{"compound": "monoclinic Na2PaSe3", "space_group": "C2/m, no. 12", "method": "r2SCAN+rVV10", "atomic volume [A^3/atom]": 26.2}
{"compound": "tetragonal Rb2In7Bi", "space_group": "P-4m2, no. 115", "method": "DFT (r2SCAN)", "atomic volume [A^3/atom]": 32.3}
{"compound": "tetragonal Ag2MgAsSe4", "space_group": "I-4, no. 82", "method": "r2SCAN+rVV10", "atomic volume [A^3/atom]": 26.2}
{"compound": "Na2V3SeS6", "space_group": "Amm2", "method": "DFT (r2SCAN)", "atomic volume [A^3/atom]": 18.2}
{"compound": "trigonal AgCdMnCl6", "space_group": "P-31c, no. 163", "method": "r2SCAN+U", "atomic volume [A^3/atom]": 23.3}
{"compound": "orthorhombic K2NbO2F3", "space_group": "Pnma, no. 62", "method": "DFT (r2SCAN)", "atomic volume [A^3/atom]": 16.1, "measured": "K2NbO2F3 (Pna21): volume 16.11 Å³/atom (293 K, diffraction)"}
{"compound": "rhombohedral MnGaCr2Te6", "space_group": "R3, no. 146", "method": "r2SCAN+rVV10", "atomic volume [A^3/atom]": 26.0}
{"compound": "orthorhombic Ti4IrC2", "space_group": "Cmcm, no. 63", "method": "DFT (r2SCAN)", "atomic volume [A^3/atom]": 12.9}